{"formula": "Ag2TeS", "sg": "Pc", "case": "neutral F interstitial, 32-atom cell, from the pure elements", "xc": "HSE06", "remark": "doubtful: it includes the strain energy of another functional's geometry", "defect formation enthalpy ΔH_f [eV]": -0.48}
{"formula": "trigonal GeBi₄STe₆", "sg": "P3̄m1", "case": "selenium dopant on a tellurium site (site 3 of 3), substituted fraction x = 1/18", "xc": "HSE06", "computed max. energy gap near E_F [eV]": 0.801, "computed E_LUMO − E_HOMO [eV]": 0.801}
{"formula": "tetragonal MnYSiN", "sg": "P4/nmm", "xc": "PBEsol", "V/N [Å³/atom]": 13.6}
{"formula": "monoclinic La₃NPBi", "sg": "P2₁/m", "case": "(001) face, t_film = 9.3 Å", "xc": "PBEsol", "D(E) averaged from about 0.2 eV below to about 0.2 eV above E_F [states/eV per atom]": 0.205}
{"formula": "hexagonal Mg₃BN₃", "sg": "P6₃/m", "case": "(0001) face, t_film = 8.9 Å", "xc": "PBEsol", "surface energy [J/m2]": 0.78}
{"formula": "cubic SrBa₂SeO₆", "sg": "Fm3̄m", "case": "(110) face, t_film = 8.8 Å", "xc": "mBEEF", "computed smallest direct gap [eV]": 2.016}
{"formula": "fergusonite YNbO4", "sg": "C2/c", "case": "Se substituting for Nb, 1 in 4", "measured": "undoped YNbO4 (C2/c): band gap = 4.1 eV (powder, absorption edge and luminescence excitation)", "xc": "DSH", "computed max. energy gap near E_F [eV]": 3.438, "computed E_LUMO − E_HOMO [eV]": 3.438, "net spin magnetization integrated over the cell [μ_B]": 1, "maximum local spin moment [μ_B]": 0.307}
{"formula": "trigonal TaSi₂", "sg": "P3₂12", "case": "magnesium dopant on a silicon site, substituted fraction x = 1/18", "xc": "LDA", "D(E) averaged from about 0.4 eV below to about 0.4 eV above E_F [states/eV per atom]": 0.289}
{"formula": "Zr2Cu2GeSiSb2", "sg": "P-4m2", "case": "neutral Cu-on-Si antisite, 32-atom cell, from the pure elements", "xc": "r²SCAN", "defect formation enthalpy ΔH_f [eV]": 0.97}
{"formula": "monoclinic Ga₂In₂As₃Sb", "sg": "Cm", "case": "(010) face, t_film = 10.6 Å", "xc": "PBEsol", "ionization potential (IP) [eV]": 4.78}
{"formula": "orthorhombic PtCuNb₁₆", "sg": "Cmmm", "xc": "PET-OMat-S (machine-learned potential)", "V/N [Å³/atom]": 17.9}
{"formula": "monoclinic NbLaBa₂O₆", "sg": "C2/m", "xc": "HSE06", "computed max. energy gap near E_F [eV]": 4.640, "computed E_LUMO − E_HOMO [eV]": 4.640}
{"formula": "tetragonal Hf₂Ge", "sg": "I4/mcm", "case": "tantalum dopant on a hafnium site, substituted fraction x = 1/16", "xc": "HSE06", "substitution energy E_sub [eV]": 0.42}
{"formula": "La3Al4Ge2", "sg": "C2/m", "case": "Sn substituting for Ge, 1 in 6", "xc": "r²SCAN+SOC", "D(E) averaged from about 0.4 eV below to about 0.4 eV above E_F [states/eV per atom]": 0.356}
{"formula": "tetragonal Al₅CuPtCo", "sg": "P4mm", "case": "(110) face, t_film = 4.0 Å", "xc": "PBEsol", "D(E) averaged from about 0.2 eV below to about 0.2 eV above E_F [states/eV per atom]": 0.643, "maximum local spin moment [μ_B]": 0.000}
{"formula": "tetragonal GaPd₃Pt₁₂", "sg": "P4/mmm", "case": "neutral palladium on the platinum site (site 3 of 5), relative to the pure elements, supercell of 32 atoms", "xc": "r²SCAN+SOC", "remark": "doubtful: it includes the strain energy of another functional's geometry", "defect formation enthalpy ΔH_f [eV]": -0.06}
{"formula": "trigonal Co₂TaP₂", "sg": "P3̄m1", "case": "arsenic dopant on a phosphorus site, substituted fraction x = 1/12", "xc": "r²SCAN+SOC", "remark": "doubtful: it includes the strain energy of another functional's geometry", "substitution energy E_sub [eV]": 1.30}
{"formula": "tetragonal Bi₂ZnTiLa₂O₂", "sg": "P4̄m2", "xc": "HSEsol", "D(E) averaged from about 0.4 eV below to about 0.4 eV above E_F [states/eV per atom]": 0.449}
{"formula": "cubic Al₃Pu", "xc": "PBEsol", "D(E) averaged from about 0.4 eV below to about 0.4 eV above E_F [states/eV per atom]": 1.066, "maximum local spin moment [μ_B]": 4.826}
{"formula": "orthorhombic TiRb₂F₅", "sg": "Immm", "xc": "PBEsol+DMFT", "largest screened d-shell local moment in the paramagnetic phase [μ_B]": 0.981, "maximum short-time (τ = 0) d-shell moment [μ_B]": 1.212}
{"formula": "cubic GaPtZrLi", "sg": "F4̄3m", "case": "(110) face, t_film = 6.7 Å", "xc": "PBEsol", "workfunction [eV]": 3.39}
{"formula": "SrHF", "sg": "P4/nmm", "xc": "PBEsol+D3", "computed smallest direct gap [eV]": 2.602}
{"formula": "tetragonal Al₂Cu₂PtRhTi₂", "sg": "P4̄m2", "xc": "r²SCAN", "D(E) averaged from about 0.4 eV below to about 0.4 eV above E_F [states/eV per atom]": 0.522}
{"formula": "Mg3Y3AuCu2", "sg": "P-62m", "case": "(10-10) surface, 19.2 Å film", "xc": "HSE06", "remark": "doubtful: it includes the strain energy of another functional's geometry", "surface energy [J/m2]": 1.24}
{"formula": "trigonal Ac₂NOCl", "sg": "P3m1", "xc": "PBEsol", "computed max. energy gap near E_F [eV]": 1.665, "computed E_LUMO − E_HOMO [eV]": 1.665}
{"formula": "InGa4Te7", "sg": "Pmn21", "case": "neutral Ga vacancy (site 1 of 2), 24-atom cell", "xc": "LDA", "computed E_LUMO − E_HOMO [eV]": 0.000}
{"formula": "tetragonal MoW₂Ge₃Si₃", "sg": "I4mm", "case": "(110) face, t_film = 6.9 Å", "xc": "PBEsol", "D(E) averaged from about 0.2 eV below to about 0.2 eV above E_F [states/eV per atom]": 0.709}
{"formula": "VAl12", "sg": "Im-3", "case": "Ge substituting for Al, 1 in 24", "xc": "r²SCAN", "D(E) averaged from about 0.4 eV below to about 0.4 eV above E_F [states/eV per atom]": 0.455}
{"formula": "triclinic In₂Cd₂Li₂Te₅Se", "sg": "P1", "xc": "MACE-MPA-0 (machine-learned potential)", "V/N [Å³/atom]": 33.3}
{"formula": "HgTi", "case": "(101)-cut slab, ~14 Å thick, outermost Hg replaced by Pd", "xc": "HSE06", "D(E) averaged from about 0.2 eV below to about 0.2 eV above E_F [states/eV per atom]": 0.405, "degree of spin polarisation around E_F [%]": 8.15, "maximum local spin moment [μ_B]": 1.564}
{"formula": "CaIrO3", "sg": "Cmcm", "case": "Se substituting for O (4-fold site), 1 in 18", "xc": "r²SCAN", "substitution energy E_sub [eV]": 4.74}
{"formula": "trigonal SnLu₂Cl₂", "sg": "P3̄m1", "case": "freestanding sheet, layer count 1", "xc": "r²SCAN", "workfunction [eV]": 3.45}